DFT results

crystal	symmetry	system	functional	remark	result	measured
HgKRbSb	F-43m, no. 216	-	r2SCAN	-	DOS within ~0.2 eV of EF 0.558 states/eV per atom; average electron speed at the Fermi level 3.416 10⁵ m/s; ΔE relative to P-6m2 16.33 meV/atom	-
ordered SnS1.5Se0.5	C2/m, no. 12	(001) biaxial strain, ε = +1%	rev-vdW-DF2	-	computed VBM–CBM gap 0.55 eV	-
ZrAg2Rb2Se4	C222, no. 21	2 GPa	PET-OMAD-S (machine-learned potential)	-	average volume per atom 27.0 Å^3/atom	-
Pb3Cd3S2Se4	P3m1, no. 156	-	HSE06	-	computed VBM–CBM gap 1.78 eV	-
K2NiF4-type Ca2GeO4	-	+1.5% biaxial (100) strain at constant perpendicular cell length	LDA	-	effective mass of electrons 0.41 m_0	-
Cu4BaAs2	R-3m, no. 166	(0001) biaxial strain, ε = +1.6%	r2SCAN	-	average volume per atom 18.3 Å^3/atom	unstrained Cu4BaAs2 (R-3m): volume 18.09 Å³/atom (diffraction)
AlAsSe	P21/m, no. 11	-	HSE06+D3	-	crystal density 3.722 g/cc; mean nearest-neighbor separation 2.424 Å; lattice parameter along the a axis 6.491 Å; lattice parameter b 3.701 Å; c 7.102 Å; β (conventional cell) 108.9 °	-
Sn2CdPbTe4	Imma, no. 74	-	PET-OMat-S (machine-learned potential)	-	formation energy from the elements -0.32 eV/atom	-
CaZrSiGeO7	P1	-0.8% biaxial strain in the (001) plane	HSE06	-	average volume per atom 12.9 Å^3/atom	-
TaTi2Se2Te4	P3m1, no. 156	-	HSE06	-	computed VBM–CBM gap 0.00 eV	-
TaNaF6	P42/mcm, no. 132	-	r2SCAN	-	elastic constant C33 46.56 GPa; elastic constant C44 1.85 GPa; Poisson's ratio (Hill) 0.410	-
AgCuSb2O4	Pmn21, no. 31	-	r2SCAN	doubtful: the gap is so narrow that the bands may be inverted	effective mass of electrons 0.75 m_0	-
Ni9Mn2Hf	I4/mmm, no. 139	I4/mmm ordering, 67% unlike pairs	r2SCAN	-	DOS within ~0.4 eV of EF 0.581 states/eV per atom; spin polarization near EF -26.80 %; maximum local spin moment 3.721 μ_B; energy relative to the ordered P4/mmm structure 14.66 meV/atom	-
NbZrO4	R-3m, no. 166	+1% [0001] uniaxial strain	r2SCAN	-	DOS within ~0.2 eV of EF 1.062 states/eV per atom; elastic strain energy 0.362 meV/atom; uniaxial tensile stress (negative in compression) 1.228 GPa	-
SrMgSi	Pnma	-2% uniaxial strain along [100]	HSE06	-	distance from magnesium to the furthest atom in its first coordination sphere 2.983 Å; mean ε_trans 0.386 %	-
Au2AgCsSe2	C2/c, no. 15	-	r2SCAN	-	formation energy from the elements -0.55 eV/atom	-
Mg5Eu	Cmmm, no. 65	-	HSE12s	not the ground state	DOS within ~0.2 eV of EF 0.399 states/eV per atom; spin polarization near EF 0.96 %; maximum local spin moment 7.076 μ_B; ΔE relative to P6/mmm 54.25 meV/atom	-
ε-W2C	-	(11-20) biaxial strain, ε = +1%	MACE-MPA-0 (machine-learned potential)	-	average volume per atom 12.9 Å^3/atom	-
ZnMg2As2	Ibam, no. 72	+3% [001] uniaxial strain	r2SCAN	-	average volume per atom 19.9 Å^3/atom	-
CdSr2F6	Cmce, no. 64	-	HSE06	-	computed VBM–CBM gap 6.72 eV	-
Ir6FeRu	P4/mmm, no. 123	-	v2-sregTM	-	DOS within ~0.4 eV of EF 0.969 states/eV per atom; maximum local spin moment 2.706 μ_B	-
Zr4Sr3BaO12	P-42m, no. 111	+1% biaxial (001) strain at constant perpendicular cell length	r2SCAN	-	effective mass of electrons 0.65 m_0	-
C13H10N4S5	C2	at 1 GPa	PET-OMat-S+D3(BJ) (machine-learned potential)	-	softest optical mode frequency at q = 0 (negative if unstable) 22.59 cm^-1	-
TlScS2O8	P-3m1, no. 164	-	r2SCAN	-	formation energy from the elements -2.05 eV/atom	-